In the lab, Ni2NbSn (Fm-3m) shows a = 6.16 Å (experimental value quoted from Boff 1996). When L21 Ni2NbSn is calculated with rVV10, the unit-cell parameter a is 6.238 Å.
When corundum-type Co4Nb2O9 is calculated with r2SCAN+D3 (remark: D3 may have made this false; in its own antiferromagnetic order), the net magnetization is 0.0 Bohr magnetons per atom.
In experiments on Zn2In2S5 (R3m), the band gap is 2.62 eV (IIIa, 300 K, direct, E perpendicular to c, reflection). We ran DD-r2SCANH with spin-orbit coupling on Zn2In2S5 [#160] (using the r2SCAN-rVV10 relaxed structure) and found that its calculated direct gap Eg^dir is 1.06 eV.
We ran HSE06+D3 on NaLiHSiB3O8 [#14] and found that its shear modulus (isotropic average) is 39.0 GPa, its effective isotropic Young modulus Y is 95.4 GPa, its Poisson's ratio (polycrystalline average) is 0.223, its elastic constant C11 is 127 GPa, its elastic constant C12 is 27.5 GPa and its elastic constant C13 is 7.4 GPa.
We ran PBE0 on Ba3Er2P4S16 [#60] (remark: 4f levels left out) and found that its calculated band gap is 4.2 eV.
In the lab, Sb (R-3m) shows a = 4.31, c = 11.279 Å (arsenic structure, 299 K, X-ray diffraction). We ran LAK on rhombohedral antimony [#166] (remark: it relaxed far from the starting structure) and found that its unit-cell parameter a is 4.351 Å and its c is 13.716 Å.
In the lab, AgBr (Fm-3m) shows a highest zone-centre phonon of 85 cm⁻¹ (25 K, far-infrared reflection). When rock-salt silver bromide [#225] is calculated with optB88-vdW (remark: without LO-TO splitting), the highest optical phonon frequency at Γ is 83 1/cm.
In experiments on ReCl3 (R-3m), a = 10.33, c = 20.36 Å (single crystal, high-temperature form, hexagonal axes, X-ray diffraction). When ReCl3 (rhenium trichloride) [#166] is calculated with LDA, the unit-cell parameter a is 9.993 Å and the c is 20.378 Å.
In experiments on InVO4 (Cmcm), a = 5.765, b = 8.542, c = 6.592 Å (diffraction, on the paper's own axes). When indium vanadate-III is calculated with r2SCAN, the unit-cell parameter a is 5.745 Å, the lattice constant b is 8.523 Å and the c is 6.645 Å.
Experiment gives CaTiSiO5 (C2/c) a bulk modulus of 131.4 GPa (titanite structure, A2/a, isothermal, high-pressure phase, fit to data above 3.6 GPa, K' fixed at 4, high-pressure X-ray diffraction). When CaTiSiO5 [C2/c] is calculated with vdW-DF-cx, Reuss's bound, as under hydrostatic pressure, the bulk modulus K is 125 GPa.
As measured, LuC2 (I4/mmm) has a = 3.563, c = 5.964 Å (diffraction). We ran r2SCAN on CaC2-type lutetium dicarbide and found that its unit-cell parameter a is 3.557 Å and its c is 6.021 Å.
Measurements on Na2Ta4O11 (R-3c) find a band gap of 4.3 eV (powder). When natrotantite (Na2Ta4O11) is calculated with BLYP, the calculated band gap is 3.4 eV.